Relaxed structures from a DFT study of Fe on La's site in La2O3 (P-3m1)

They can include metastable forms and reference structures, such as a clean host or a free molecule. Learned potentials proposed many of the starting structures, and made any amorphous part.

A periodic cell (FeLa23O36, charge -3, atomic moments summing to 2.2 μB), relaxed in r2SCAN with forces of up to 0.16 eV/Å left:
60
Lattice="7.8705 0 -6.1266 -3.9353 6.8161 -6.1266 3.9353 6.8161 6.1266" pbc="T T T"
O 1.912 5.6 -8.319
O 5.896 5.733 -8.308
La 5.887 8.02 -7.725
La 3.922 4.505 -7.633
La 1.826 7.838 -7.632
O 3.802 8.981 -7.31
O 5.628 3.496 -6.283
O -0.057 6.717 -6.149
O 6.115 10.244 -6.112
O 3.853 6.441 -5.997
La 3.901 9.039 -4.771
La 3.934 2.217 -4.553
La 1.931 5.625 -4.615
La 5.811 5.579 -4.646
La -2.001 5.701 -4.613
La 7.843 9.05 -4.646
La -0.068 9.199 -4.634
La 5.951 12.501 -4.636
Fe 8.858 2.845 -4.264
O 1.953 7.934 -4.06
O 5.843 7.902 -4.053
O 3.961 11.301 -4.073
O 7.758 4.391 -3.978
O -2.115 7.958 -4.014
O 5.784 1.053 -3.851
O -0.07 4.5 -3.9
O 3.872 4.456 -3.864
O 7.9 11.329 -3.941
O 1.891 5.678 -2.188
O 5.89 5.662 -2.206
O 0.044 9.035 -2.212
O 3.912 9.045 -2.249
O 7.798 9.022 -2.221
O 2.017 12.476 -2.198
O 3.847 2.218 -2.073
O -0.032 2.27 -2.089
O 9.723 5.735 -2.127
La 7.844 4.467 -1.585
La 5.859 7.917 -1.55
La 3.883 4.532 -1.457
La 1.965 7.928 -1.544
La 3.899 11.284 -1.547
La -0.066 11.358 -1.534
La 1.871 1.071 -1.421
La -0.059 4.536 -1.435
La 9.798 7.982 -1.434
O 0.008 13.352 -0.151
O 3.93 6.859 -0.057
O 2.058 3.558 -0.007
O 0.012 6.785 -0.002
O 7.818 6.881 0.014
O 2.008 10.141 -0.027
O 5.789 10.17 0.003
O 5.631 3.596 0.094
La 5.919 5.678 1.486
La 3.904 9.07 1.538
La 1.909 5.629 1.553
O 3.956 4.672 2.211
O 1.958 7.96 2.227
O 5.857 7.956 2.239

A periodic cell (FeLa23O36, charge -1, atomic moments summing to 3.8 μB), relaxed in r2SCAN with forces of up to 0.14 eV/Å left:
60
Lattice="7.8705 0 -6.1266 -3.9353 6.8161 -6.1266 3.9353 6.8161 6.1266" pbc="T T T"
O 1.913 5.729 -8.309
O 5.941 5.725 -8.334
O 3.935 9.082 -7.872
La 3.944 4.533 -7.638
La 1.923 7.943 -7.574
La 5.913 7.926 -7.621
O 5.662 3.557 -6.264
O 3.931 6.658 -6.083
O 7.873 6.662 -6.074
O -0.106 6.898 -6.09
O 6.03 10.306 -6.089
La 3.943 9.085 -4.701
La 4.026 2.255 -4.617
La 5.914 5.591 -4.635
La 1.971 5.668 -4.619
La -2.003 5.785 -4.607
La -0.103 9.121 -4.611
La 7.886 9.092 -4.62
La 5.981 12.54 -4.62
O 5.894 7.936 -4.05
O 1.959 7.98 -4.051
O -0.033 4.547 -3.989
O 3.956 11.353 -4.043
O 6.155 1.252 -3.943
Fe 7.79 2.315 -3.886
O 7.889 4.251 -3.945
O 3.92 4.511 -3.942
O -2.192 8.08 -3.936
O 7.909 11.356 -3.942
O 3.943 9.087 -2.27
O 3.97 2.209 -2.22
O -0.001 2.275 -2.169
O 1.932 5.714 -2.223
O 5.986 5.704 -2.206
O 9.767 5.683 -2.215
O -0.012 9.017 -2.177
O 7.87 9.038 -2.223
O 2.015 12.52 -2.211
La 1.999 7.959 -1.565
La 5.897 7.966 -1.568
La 3.926 11.34 -1.563
La 1.953 1.163 -1.489
La -0.004 4.524 -1.497
La 3.936 4.544 -1.515
La 7.879 4.581 -1.45
La 9.866 7.947 -1.495
La 0.001 11.374 -1.506
O 2.234 3.536 -0.158
O -0.02 13.351 -0.152
O 3.978 6.851 -0.071
O 1.992 10.168 -0.078
O 5.867 10.219 -0.072
O 5.782 3.507 0.012
O 7.986 6.876 0.042
La 1.909 5.611 1.511
La 5.89 5.689 1.519
La 3.937 9.09 1.489
O 1.99 7.921 2.142
O 5.92 7.984 2.148
O 3.919 4.572 2.191

A periodic cell (FeLa47O72, charge -1, atomic moments summing to 3.9 μB), relaxed in r2SCAN:
120
Lattice="-11.8058 -6.8161 0 0 -13.6322 0 -7.8705 0 12.2532" pbc="T T T"
O -3.947 -6.808 -0.001
O -5.886 -3.403 -0.001
O -11.824 -13.785 0.099
O -3.793 -13.576 0.1
O -7.991 -6.724 0.1
La -9.865 -14.859 1.504
La -5.87 -14.761 1.506
La -11.813 -11.394 1.505
La -7.871 -11.362 1.497
La -3.842 -11.342 1.504
La -1.953 -8.038 1.505
La -9.9 -7.885 1.504
La -5.926 -7.932 1.505
La -7.95 -4.515 1.505
La -3.935 -4.545 1.491
La -1.901 -1.083 1.506
Fe -11.804 -18.177 1.918
O -9.83 -12.537 2.14
O -5.873 -12.472 2.139
O -7.907 -9.078 2.14
O -11.807 -16.258 2.203
O -7.838 -15.882 2.18
O -1.659 -12.323 2.204
O -11.799 -9.129 2.18
O -3.971 -9.075 2.18
O -5.93 -5.655 2.151
O -1.977 -5.719 2.151
O -10.141 -5.503 2.202
O -3.896 -2.263 2.153
O -13.736 -14.797 3.921
O -9.872 -14.799 3.918
O -5.865 -14.744 3.933
O -11.802 -11.406 3.933
O -7.871 -11.362 3.939
O -3.893 -11.378 3.917
O -13.769 -7.908 3.924
O -9.845 -7.908 3.917
O -5.944 -7.935 3.933
O -7.911 -4.564 3.921
O -3.935 -4.545 3.933
La -7.849 -15.897 4.629
La -13.777 -12.515 4.593
La -9.835 -12.521 4.59
La -5.884 -12.482 4.589
La -11.807 -9.112 4.629
La -7.893 -9.081 4.589
La -3.953 -9.077 4.628
La -5.915 -5.67 4.593
La -3.918 -2.268 4.596
La -13.796 -19.326 4.677
La -11.806 -15.879 4.677
La -9.815 -5.694 4.676
O -11.805 -18.177 4.953
O -11.791 -13.655 6.097
O -7.863 -13.659 6.092
O -3.924 -13.608 6.098
O -13.77 -10.223 6.082
O -9.863 -10.218 6.091
O -5.883 -10.208 6.091
O -7.896 -6.819 6.097
O -3.932 -6.821 6.08
O -5.906 -3.411 6.081
O -14.03 -16.887 6.213
O -11.81 -7.116 6.215
O -9.574 -3.264 6.214
La -15.75 -18.129 7.644
La -9.791 -14.786 7.644
La -15.741 -11.361 7.612
La -7.87 -11.362 7.638
La -9.874 -7.986 7.644
La -11.805 -4.546 7.556
La -13.797 -14.785 7.652
La -11.794 -11.399 7.656
La -13.745 -7.967 7.653
La -5.939 -7.944 7.655
La -7.872 -4.515 7.653
La -5.875 -1.109 7.655
O -11.799 -15.936 8.239
O -13.749 -5.661 8.24
O -9.867 -5.671 8.24
O -13.789 -12.489 8.284
O -9.81 -12.49 8.298
O -5.924 -12.477 8.299
O -15.739 -9.107 8.284
O -7.876 -9.118 8.297
O -5.887 -5.672 8.283
O -15.785 -15.854 8.352
O -11.826 -9.155 8.354
O -7.802 -2.259 8.353
O -15.727 -18.193 10.064
O -9.857 -14.773 10.063
O -17.771 -14.74 10.082
O -13.703 -14.747 10.109
O -15.741 -11.361 10.076
O -11.801 -11.431 10.083
O -7.87 -11.362 10.111
O -17.652 -7.914 10.083
O -13.828 -7.904 10.109
O -9.83 -7.934 10.064
O -7.884 -4.617 10.109
O -11.805 -4.545 10.086
La -11.774 -15.925 10.733
La -17.692 -12.505 10.747
La -13.774 -12.48 10.748
La -15.756 -9.099 10.748
La -9.87 -5.698 10.733
La -13.771 -5.645 10.733
La -17.721 -19.282 10.797
La -15.75 -15.883 10.764
La -9.805 -12.503 10.796
La -11.82 -9.109 10.764
La -7.89 -9.116 10.796
La -7.846 -2.276 10.764
O -17.46 -16.899 12.154
O -15.734 -13.631 12.233
O -17.708 -10.235 12.234
O -13.781 -10.221 12.233
O -10.085 -10.081 12.155
O -7.872 -0.287 12.155
O -9.84 -3.425 12.252

A periodic cell (FeLa47O72, charge +1, atomic moments summing to 3.8 μB), relaxed in r2SCAN:
120
Lattice="-11.8058 -6.8161 0 0 -13.6322 0 -7.8705 0 12.2532" pbc="T T T"
O -7.893 -13.654 0.012
O -5.835 -10.253 0.03
O -3.891 -6.861 0.025
O -1.952 -3.388 0.005
O -11.798 -13.817 0.107
O -3.77 -13.549 0.101
O -8.018 -6.729 0.065
La -9.792 -14.81 1.476
La -5.879 -14.762 1.506
La -11.801 -11.388 1.508
La -7.861 -11.35 1.491
La -3.891 -11.319 1.472
La -1.976 -8.014 1.468
La -9.916 -7.909 1.47
La -5.912 -7.948 1.511
La -3.942 -4.555 1.489
La -7.951 -4.5 1.466
La -1.904 -1.149 1.469
O -11.687 -16.368 2.134
O -9.822 -12.513 2.142
O -5.875 -12.479 2.14
O -1.517 -12.358 2.133
O -7.903 -9.063 2.128
O -5.939 -5.665 2.129
O -1.97 -5.713 2.138
O -10.281 -5.433 2.056
O -3.913 -2.277 2.138
O -7.83 -15.891 2.208
O -11.796 -9.133 2.207
O -3.954 -9.076 2.213
Fe -11.874 -18.138 2.28
O -13.689 -14.816 3.89
O -9.876 -14.785 3.919
O -5.883 -14.757 3.948
O -3.859 -11.406 3.894
O -7.861 -11.347 3.925
O -13.778 -7.908 3.912
O -9.845 -7.863 3.893
O -7.955 -4.586 3.89
O -3.939 -4.558 3.921
O -11.804 -11.386 3.951
O -5.916 -7.944 3.95
O -11.878 -18.137 4.116
La -7.86 -15.909 4.614
La -13.781 -12.52 4.577
La -9.818 -12.499 4.584
La -5.889 -12.48 4.58
La -11.805 -9.095 4.612
La -7.893 -9.073 4.572
La -3.921 -9.092 4.614
La -5.926 -5.663 4.569
La -3.924 -2.286 4.579
La -9.829 -5.688 4.715
La -13.828 -19.369 4.755
La -11.782 -15.835 4.757
O -5.932 -3.438 6.05
O -15.705 -20.427 6.106
O -9.851 -17.056 6.097
O -13.796 -17.029 6.148
O -15.693 -13.655 6.07
O -11.8 -13.678 6.113
O -7.877 -13.638 6.082
O -13.778 -10.204 6.077
O -9.837 -10.187 6.071
O -5.862 -10.235 6.08
O -11.811 -6.806 6.103
O -7.93 -6.784 6.098
La -15.731 -11.363 7.595
La -11.79 -11.37 7.628
La -7.861 -11.358 7.63
La -5.903 -7.958 7.621
La -5.904 -1.119 7.62
La -15.755 -18.167 7.655
La -13.774 -14.76 7.661
La -9.822 -14.754 7.657
La -13.782 -7.972 7.669
La -9.823 -7.969 7.654
La -11.815 -4.551 7.669
La -7.862 -4.562 7.65
O -15.74 -15.885 8.283
O -11.801 -15.92 8.279
O -13.774 -12.476 8.274
O -9.816 -12.483 8.279
O -5.921 -12.491 8.285
O -15.753 -9.105 8.266
O -11.812 -9.095 8.275
O -7.854 -9.105 8.277
O -13.77 -5.691 8.286
O -9.851 -5.68 8.287
O -5.876 -5.678 8.258
O -7.858 -2.29 8.258
O -15.738 -18.206 10.048
O -9.864 -14.761 10.043
O -17.731 -14.74 10.036
O -11.791 -11.394 10.049
O -17.681 -7.937 10.033
O -13.7 -14.721 10.109
O -15.729 -11.356 10.083
O -7.867 -11.359 10.118
O -13.83 -7.936 10.118
O -9.803 -7.947 10.059
O -11.811 -4.555 10.112
O -7.862 -4.633 10.099
La -15.731 -15.894 10.733
La -11.778 -15.911 10.74
La -17.674 -12.516 10.722
La -13.753 -12.46 10.729
La -15.786 -9.09 10.729
La -11.798 -9.098 10.738
La -13.802 -5.664 10.747
La -9.847 -5.709 10.741
La -7.862 -2.288 10.725
La -17.725 -19.3 10.782
La -9.804 -12.5 10.786
La -7.845 -9.111 10.784
O -17.419 -16.871 12.127
O -7.89 -0.342 12.129
O -13.804 -17.046 12.248
O -17.714 -10.19 12.237
O -10.088 -10.072 12.188

A periodic cell (FeLa47O72, charge +3, atomic moments summing to 1.9 μB), relaxed in r2SCAN:
120
Lattice="-11.8058 -6.8161 0 0 -13.6322 0 -7.8705 0 12.2532" pbc="T T T"
O -5.978 -17.06 0.013
O -7.944 -13.658 0.013
O -5.84 -10.272 0.013
O -9.827 -10.145 0.013
O -3.879 -6.866 0.015
O -1.947 -3.332 0.013
O -11.795 -13.858 0.114
O -3.744 -13.508 0.111
O -8.073 -6.709 0.112
La -9.761 -14.776 1.423
La -3.965 -11.286 1.423
La -9.886 -8.012 1.424
La -2.05 -7.976 1.409
La -7.852 -4.457 1.41
La -1.903 -1.192 1.407
La -5.873 -14.746 1.504
La -11.802 -11.395 1.504
La -7.87 -11.359 1.48
La -5.935 -7.934 1.504
La -3.935 -4.542 1.465
O -11.804 -16.559 1.862
O -1.403 -12.165 1.876
O -10.408 -5.352 1.862
O -9.826 -12.506 2.136
O -5.899 -12.479 2.136
O -7.886 -9.092 2.135
O -5.916 -5.658 2.112
O -1.979 -5.7 2.112
O -3.91 -2.269 2.11
Fe -11.805 -18.175 2.239
O -7.814 -15.867 2.197
O -11.804 -9.152 2.196
O -3.993 -9.055 2.197
O -13.657 -14.84 3.823
O -9.946 -14.836 3.842
O -3.823 -11.414 3.843
O -13.767 -7.814 3.823
O -9.844 -7.823 3.844
O -7.992 -4.606 3.824
O -11.8 -18.173 3.94
O -7.87 -11.36 3.931
O -3.935 -4.542 3.908
O -5.878 -14.754 3.951
O -11.807 -11.386 3.951
O -5.926 -7.934 3.95
La -13.787 -12.529 4.542
La -5.925 -5.649 4.542
La -3.897 -2.265 4.541
La -7.88 -15.913 4.58
La -9.826 -12.525 4.558
La -5.883 -12.468 4.558
La -11.81 -9.074 4.58
La -7.901 -9.084 4.557
La -3.921 -9.088 4.58
La -13.848 -19.351 4.822
La -11.804 -15.816 4.828
La -9.762 -5.724 4.83
O -15.662 -13.666 6.039
O -13.782 -10.138 6.039
O -5.972 -3.457 6.041
O -15.655 -20.4 6.076
O -13.707 -17.067 6.065
O -9.893 -17.082 6.066
O -11.809 -13.725 6.077
O -7.925 -13.681 6.056
O -9.853 -10.151 6.057
O -5.835 -10.245 6.055
O -7.947 -6.765 6.077
O -11.817 -6.744 6.064
La -15.739 -11.358 7.556
La -7.87 -11.36 7.605
La -11.793 -11.336 7.593
La -5.889 -7.973 7.594
La -5.928 -1.136 7.593
La -15.782 -18.176 7.661
La -13.779 -14.732 7.662
La -9.817 -14.731 7.662
La -13.8 -7.971 7.661
La -9.816 -7.987 7.662
La -7.836 -4.555 7.662
La -11.806 -4.545 7.688
O -13.777 -12.46 8.238
O -5.934 -12.507 8.249
O -15.767 -9.106 8.237
O -5.87 -5.692 8.238
O -15.72 -15.896 8.257
O -11.806 -15.903 8.279
O -9.832 -12.462 8.25
O -11.821 -9.072 8.257
O -7.844 -9.109 8.25
O -13.774 -5.679 8.281
O -9.837 -5.679 8.278
O -7.874 -2.292 8.258
O -17.726 -14.753 10.008
O -11.809 -11.379 10.007
O -17.689 -7.943 10.007
O -15.758 -18.213 10.05
O -13.713 -14.709 10.116
O -9.865 -14.734 10.05
O -15.74 -11.357 10.054
O -7.871 -11.359 10.099
O -13.853 -7.926 10.116
O -9.797 -7.944 10.05
O -7.851 -4.624 10.115
O -11.806 -4.542 10.128
La -15.738 -15.897 10.707
La -11.775 -15.888 10.719
La -17.667 -12.535 10.694
La -13.758 -12.438 10.695
La -15.796 -9.1 10.695
La -11.812 -9.086 10.707
La -13.802 -5.658 10.719
La -9.841 -5.711 10.718
La -7.868 -2.275 10.707
La -17.746 -19.322 10.77
La -9.83 -12.458 10.769
La -7.843 -9.113 10.77
O -17.422 -16.841 12.143
O -10.152 -10.074 12.143
O -7.844 -0.343 12.143

A periodic cell (FeLa47O72, charge -3, atomic moments summing to 2.4 μB), relaxed in r2SCAN:
120
Lattice="-11.8058 -6.8161 0 0 -13.6322 0 -7.8705 0 12.2532" pbc="T T T"
O -5.888 -17.004 0.017
O -11.83 -13.766 0.109
La -9.873 -14.863 1.543
La -5.853 -14.736 1.504
La -11.82 -11.393 1.508
La -7.888 -11.341 1.492
La -3.895 -11.323 1.517
La -1.96 -8.03 1.529
La -9.909 -7.914 1.492
La -5.936 -7.919 1.501
La -7.879 -4.452 1.506
La -3.929 -4.54 1.493
La -1.926 -1.087 1.528
O -9.88 -5.617 1.948
Fe -11.06 -17.818 2.116
O -9.837 -12.512 2.149
O -7.919 -9.065 2.15
O -7.809 -15.816 2.168
O -2.134 -12.555 2.233
O -5.907 -12.457 2.15
O -11.798 -9.136 2.181
O -3.974 -9.048 2.19
O -5.906 -5.653 2.156
O -1.978 -5.711 2.163
O -3.915 -2.267 2.169
O -11.865 -16.137 2.262
O -11.815 -11.388 3.94
O -7.884 -11.328 3.941
O -9.852 -7.864 3.914
O -5.962 -7.917 3.948
O -7.846 -4.551 3.938
O -3.935 -4.536 3.948
O -13.758 -14.767 3.96
O -9.861 -14.712 3.971
O -5.878 -14.727 3.955
O -3.971 -11.309 3.98
O -13.767 -7.983 3.982
La -9.916 -5.563 4.527
La -13.826 -19.333 4.558
La -7.883 -15.891 4.604
La -13.782 -12.497 4.613
La -9.84 -12.471 4.609
La -5.914 -12.466 4.606
La -11.787 -9.086 4.634
La -7.913 -9.04 4.599
La -3.97 -9.045 4.645
La -5.913 -5.66 4.609
La -3.942 -2.261 4.612
La -11.79 -15.875 4.68
O -11.917 -18.132 5.149
O -11.808 -13.603 6.127
O -7.856 -13.6 6.13
O -3.949 -13.619 6.092
O -13.781 -10.246 6.128
O -9.85 -10.189 6.079
O -5.951 -10.198 6.145
O -3.949 -6.79 6.104
O -5.907 -3.393 6.101
O -11.812 -7.128 6.237
O -7.856 -6.832 6.163
O -9.567 -3.249 6.191
O -14.123 -16.811 6.262
La -13.831 -14.78 7.638
La -9.809 -14.766 7.65
La -15.75 -11.343 7.623
La -13.742 -7.955 7.618
La -9.876 -7.947 7.632
La -11.84 -4.544 7.566
La -7.892 -4.513 7.624
La -15.768 -18.108 7.651
La -11.812 -11.389 7.663
La -7.869 -11.35 7.673
La -5.983 -7.93 7.661
La -5.89 -1.09 7.664
O -11.812 -15.916 8.222
O -13.79 -5.654 8.247
O -13.801 -12.477 8.296
O -9.822 -12.478 8.321
O -5.926 -12.469 8.337
O -15.751 -9.079 8.275
O -11.811 -9.15 8.341
O -7.904 -9.114 8.338
O -9.879 -5.645 8.252
O -5.903 -5.646 8.287
O -7.821 -2.242 8.345
O -15.834 -15.844 8.371
O -13.798 -7.914 10.047
O -15.753 -18.174 10.099
O -13.748 -14.751 10.067
O -9.877 -14.766 10.056
O -17.798 -14.704 10.077
O -11.815 -11.416 10.089
O -15.754 -11.339 10.066
O -17.673 -7.906 10.101
O -9.844 -7.908 10.062
O -7.896 -4.598 10.099
O -11.833 -4.536 10.105
O -7.877 -11.369 10.15
La -11.814 -15.9 10.726
La -17.701 -12.479 10.745
La -13.787 -12.489 10.743
La -15.732 -9.062 10.737
La -11.81 -9.095 10.748
La -13.8 -5.67 10.734
La -9.889 -5.675 10.734
La -15.785 -15.855 10.759
La -9.825 -12.494 10.83
La -7.903 -9.106 10.821
La -7.873 -2.262 10.754
La -17.735 -19.281 10.856
O -17.517 -16.83 12.108
O -10.09 -10.07 12.124
O -7.923 -0.288 12.12
O -15.728 -13.586 12.2
O -11.809 -13.642 12.235
O -17.718 -10.24 12.24
O -13.827 -10.183 12.222
O -15.714 -6.818 12.233
O -9.855 -3.449 12.244
O -11.835 -6.807 12.25

A periodic cell (FeLa47O72, charge -2, atomic moments summing to 3.1 μB), relaxed in r2SCAN:
120
Lattice="-11.8058 -6.8161 0 0 -13.6322 0 -7.8705 0 12.2532" pbc="T T T"
O -3.895 -13.622 0.017
O -7.906 -6.765 0.043
O -3.95 -6.792 0.007
O -5.89 -3.412 0.019
O -11.814 -13.655 0.05
La -9.788 -14.759 1.503
La -5.836 -14.73 1.505
La -11.814 -11.369 1.504
La -7.86 -11.319 1.495
La -3.852 -11.332 1.534
La -1.967 -7.993 1.5
La -9.898 -7.895 1.497
La -5.923 -7.923 1.506
La -7.845 -4.482 1.506
La -3.917 -4.54 1.498
La -1.922 -1.069 1.535
Fe -10.962 -17.669 1.884
O -11.801 -16.028 2.125
O -5.888 -12.456 2.149
O -9.962 -5.585 2.125
O -7.79 -15.842 2.16
O -9.822 -12.468 2.154
O -11.795 -9.107 2.189
O -7.912 -9.05 2.156
O -3.958 -9.046 2.186
O -5.892 -5.66 2.172
O -1.966 -5.703 2.172
O -3.901 -2.265 2.173
O -2.052 -12.533 2.286
O -13.73 -14.792 3.935
O -9.831 -14.716 3.925
O -7.867 -11.319 3.941
O -9.856 -7.877 3.932
O -5.942 -7.925 3.949
O -7.842 -4.543 3.93
O -5.864 -14.731 3.95
O -11.806 -11.383 3.95
O -3.97 -11.308 3.987
O -13.763 -7.982 3.999
O -3.918 -4.545 3.955
La -13.856 -19.342 4.615
La -11.758 -15.89 4.596
La -7.861 -15.886 4.603
La -13.761 -12.512 4.611
La -9.825 -12.469 4.612
La -5.915 -12.471 4.606
La -11.794 -9.095 4.641
La -7.899 -9.044 4.606
La -3.95 -9.047 4.643
La -5.893 -5.665 4.619
La -9.825 -5.618 4.599
La -3.932 -2.278 4.62
O -11.872 -18.189 4.918
O -9.603 -16.895 6.149
O -11.786 -13.636 6.113
O -7.864 -13.598 6.102
O -3.96 -13.615 6.109
O -13.768 -10.261 6.136
O -9.837 -10.204 6.1
O -7.887 -6.795 6.112
O -3.929 -6.816 6.097
O -5.897 -3.403 6.096
O -5.94 -10.174 6.155
O -14.049 -16.87 6.259
O -11.811 -7.096 6.256
La -11.842 -4.547 7.517
La -13.808 -14.801 7.643
La -9.817 -14.765 7.634
La -15.737 -11.359 7.631
La -13.743 -7.962 7.632
La -9.884 -7.946 7.646
La -7.879 -4.502 7.624
La -15.766 -18.119 7.653
La -11.811 -11.396 7.667
La -7.879 -11.339 7.668
La -5.964 -7.947 7.674
La -5.88 -1.092 7.652
O -11.804 -15.933 8.228
O -13.779 -5.656 8.238
O -9.877 -5.636 8.224
O -13.792 -12.504 8.301
O -9.822 -12.483 8.318
O -5.932 -12.466 8.323
O -11.816 -9.153 8.346
O -15.745 -9.098 8.275
O -7.9 -9.093 8.339
O -5.902 -5.668 8.282
O -7.825 -2.234 8.319
O -15.814 -15.853 8.373
O -15.751 -18.173 10.093
O -13.753 -14.772 10.1
O -9.874 -14.767 10.052
O -17.776 -14.738 10.115
O -15.749 -11.357 10.077
O -11.822 -11.421 10.09
O -7.883 -11.35 10.136
O -17.664 -7.912 10.075
O -13.812 -7.908 10.071
O -9.848 -7.907 10.071
O -7.889 -4.576 10.063
O -11.829 -4.54 10.064
La -11.795 -15.918 10.72
La -17.726 -12.482 10.738
La -13.78 -12.497 10.75
La -15.746 -9.081 10.734
La -13.783 -5.656 10.721
La -9.872 -5.661 10.715
La -7.864 -2.251 10.743
La -17.743 -19.291 10.822
La -15.777 -15.883 10.768
La -9.822 -12.495 10.816
La -11.818 -9.103 10.756
La -7.919 -9.102 10.829
O -10.087 -10.076 12.116
O -7.883 -0.274 12.112
O -17.557 -16.931 12.203
O -15.747 -13.613 12.244
O -17.719 -10.218 12.231
O -13.83 -10.181 12.229
O -9.853 -3.458 12.23

A periodic cell (FeLa47O72, atomic moments summing to 4.8 μB), relaxed in r2SCAN:
120
Lattice="-11.8058 -6.8161 0 0 -13.6322 0 -7.8705 0 12.2532" pbc="T T T"
O -5.926 -17.03 0.002
O -3.932 -6.841 0.003
O -1.947 -3.396 0.002
O -11.818 -13.776 0.072
O -3.806 -13.571 0.073
O -7.987 -6.735 0.071
La -9.853 -14.851 1.499
La -5.891 -14.762 1.51
La -11.806 -11.375 1.51
La -7.87 -11.361 1.493
La -3.856 -11.333 1.499
La -1.96 -8.035 1.492
La -9.902 -7.898 1.498
La -5.914 -7.944 1.51
La -7.945 -4.509 1.49
La -3.936 -4.544 1.493
La -1.9 -1.089 1.49
O -11.802 -16.273 2.137
O -9.835 -12.535 2.139
O -5.871 -12.475 2.139
O -1.65 -12.31 2.138
O -7.904 -9.071 2.139
O -5.93 -5.662 2.142
O -1.97 -5.713 2.142
O -10.159 -5.499 2.136
O -3.905 -2.258 2.142
Fe -11.806 -18.176 2.242
O -7.852 -15.887 2.209
O -11.8 -9.113 2.208
O -3.959 -9.082 2.209
O -13.724 -14.798 3.927
O -9.885 -14.797 3.929
O -5.888 -14.757 3.948
O -11.804 -11.38 3.949
O -7.87 -11.359 3.924
O -3.887 -11.386 3.929
O -13.772 -7.895 3.926
O -9.84 -7.897 3.928
O -5.92 -7.944 3.948
O -7.921 -4.572 3.926
O -3.935 -4.543 3.926
O -11.806 -18.176 4.171
La -7.865 -15.906 4.623
La -13.778 -12.51 4.583
La -9.83 -12.509 4.585
La -5.895 -12.483 4.585
La -11.809 -9.093 4.622
La -7.886 -9.087 4.584
La -3.936 -9.083 4.622
La -5.912 -5.669 4.582
La -3.921 -2.269 4.583
La -13.8 -19.327 4.705
La -11.805 -15.874 4.706
La -9.812 -5.696 4.706
O -15.724 -20.432 6.116
O -13.803 -17.019 6.138
O -11.8 -13.656 6.116
O -7.883 -13.639 6.085
O -13.779 -10.208 6.078
O -9.838 -10.21 6.085
O -5.891 -10.231 6.085
O -11.81 -6.854 6.137
O -7.893 -6.809 6.115
O -3.917 -6.82 6.077
O -9.804 -3.394 6.137
O -5.914 -3.422 6.078
La -15.741 -11.36 7.609
La -11.797 -11.376 7.633
La -7.87 -11.36 7.633
La -5.92 -7.953 7.633
La -11.806 -4.544 7.649
La -5.894 -1.121 7.633
La -15.754 -18.168 7.65
La -13.776 -14.763 7.653
La -9.824 -14.762 7.651
La -13.777 -7.959 7.653
La -9.84 -7.969 7.651
La -7.864 -4.546 7.653
O -15.747 -15.886 8.28
O -11.804 -15.916 8.278
O -13.784 -12.485 8.274
O -9.82 -12.485 8.293
O -5.923 -12.486 8.293
O -15.746 -9.103 8.274
O -11.819 -9.103 8.281
O -7.869 -9.111 8.293
O -13.764 -5.674 8.277
O -9.849 -5.676 8.277
O -5.886 -5.678 8.274
O -7.851 -2.278 8.281
O -15.738 -18.201 10.049
O -9.818 -7.937 10.05
O -9.861 -14.758 10.051
O -17.744 -14.749 10.052
O -13.714 -14.735 10.096
O -15.741 -11.36 10.078
O -11.806 -11.4 10.052
O -7.87 -11.361 10.119
O -17.674 -7.932 10.053
O -13.832 -7.918 10.096
O -7.871 -4.613 10.096
O -11.806 -4.544 10.096
La -15.746 -15.897 10.738
La -11.778 -15.902 10.745
La -17.689 -12.515 10.739
La -13.767 -12.47 10.739
La -15.766 -9.096 10.739
La -11.81 -9.095 10.739
La -13.79 -5.658 10.745
La -9.85 -5.705 10.744
La -7.861 -2.272 10.739
La -17.724 -19.296 10.79
La -9.817 -12.491 10.791
La -7.877 -9.11 10.791
O -17.441 -16.897 12.143
O -10.095 -10.065 12.142
O -7.879 -0.303 12.143
O -15.741 -13.644 12.244
O -17.718 -10.219 12.244
O -13.763 -10.219 12.244
